Simulation summary

33R-carborundum was studied in PET-OMAD-S (machine-learned potential), where its volume equals 10.3 Å³ per atom. Measurements on SiC (P3m1) find a volume of 10.34 Å³/atom (diffraction).

BeZnSe2 (P1, #1) was studied in DFT-HSE06, where its volume equals 19.9 Å³ per atom.

Within DFT-PBEsol, zinc orthosilicate-V (Imma, #74) (-1.2% (100) biaxial strain) is found to have a m_e* of 0.31 m₀.

TiVPt2Se8 (P2/m, #10) was studied in PBEsol+DMFT, where its maximum long-time d-shell magnetic moment in the paramagnetic phase equals 1.333 μ_B, its largest unscreened (instantaneous) d-shell local moment equals 2.129 μ_B and its mass enhancement factor equals 2.350.